Calculated properties

PBEsol predicts that Ir2Ni6GeSi7 (space group Pm, #6) (-1% biaxial strain in the (001) plane) has a DOS near E_F (about ±0.4 eV) of 0.268 states/eV per atom, a strain energy of 2.359 meV per atom and a mean in-plane stress (negative in compression) of -3.063 GPa.
r2SCAN+rVV10 predicts that iron selenide (space group Cmme, #67) (+1.5% uniaxial strain along [010]) has a DOS near E_F (about ±0.4 eV) of 0.332 states/eV per atom and a maximum spin magnetic moment on a single atom of 2.725 μ_B.
PBE gives Si6C5Ge (space group Cm) a DOS near E_F (about ±0.4 eV) of 0.081 states/eV per atom.
As measured, LaMnSi (P4/nmm) has an ordered moment of 3.27 μB (for Mn, at 1.4 K, by neutron diffraction, on a polycrystal). LDA predicts that LaMnSi (space group P4/nmm, #129) (spins alternating (001) planes) has a DOS near E_F (about ±0.4 eV) of 0.996 states/eV per atom and a maximum spin magnetic moment on a single atom of 1.654 μ_B.
PBEsol gives Fe4Co3Pd (space group P4/mmm, #123) (P4/mmm order with 33% unlike pairs) a DOS near E_F (about ±0.4 eV) of 0.924 states/eV per atom, a near-E_F spin polarization of -64.42 %, a maximum spin magnetic moment on a single atom of 2.797 μ_B and an energy per atom referenced to the Im-3m atomic arrangement of -35.73 meV per atom.
PBE predicts that CuGe2N3 (space group Cmc2_1, #36) (-2.4% biaxial strain in the (001) plane) has a DOS near E_F (about ±0.4 eV) of 0.036 states/eV per atom, a strain energy of 14.99 meV per atom and a mean in-plane stress (negative in compression) of -8.345 GPa.
PBE predicts that Pb2MnCdO4 (space group P4/mmm, #123) has a DOS near E_F (about ±0.4 eV) of 0.122 states/eV per atom and a maximum spin magnetic moment on a single atom of 2.620 μ_B.
r2SCAN predicts that ZrTiSi2 (space group Pmc2_1, #26) has a DOS near E_F (about ±0.4 eV) of 0.355 states/eV per atom.